Formula & Symmetry & System & Functional & Result & measured \\
\hline
Hf2InC MAX phase & P63/mmc & - & GGA-PBEsol & DOS within ~0.2 eV of E$_{F}$ 0.244 states/eV per atom & - \\
CsCu$_{2}$I$_{3}$ & Cmcm & (010)-plane biaxial strain: +2.25% & PET-OMat-S (machine-learned potential) & volume 38 A^3/atom & unstrained CsCu2I3 (Cmcm): volume = 34.94 Å³/atom (diffraction) \\
MoO$_{3}$ (molybdic oxide) & - & sheet, +0.75% in-plane biaxial strain & HSE & ionization energy 9.6 eV & - \\
SnZnHgTe$_{3}$ & Imm2 & - & r²SCAN & ΔE$_{f}$ -0.2 eV atom⁻¹ & - \\
Cu (copper) & - & - & optB86b-vdW & volume 12 A^3/atom & volume = 11.58 Å³/atom (diffraction) \\
RbBaI3 & Pnma & - & GGA-PBEsol & CBM effective mass 1.00 m_e & - \\
spinel zinc thiochromite & - & - & DFT-LDA & net spin moment 0.9 μB per atom & saturation moment per atom = 0.8571 μB (single crystal, in a saturating field, 1.5 K, pulsed-field magnetisation) \\
AgInPCl & P-6m2 & under 2 GPa pressure & GGA-PBE & DOS within ~0.2 eV of E$_{F}$ 0.514 states/eV per atom; average Fermi velocity 5.295 10⁵ m/s & - \\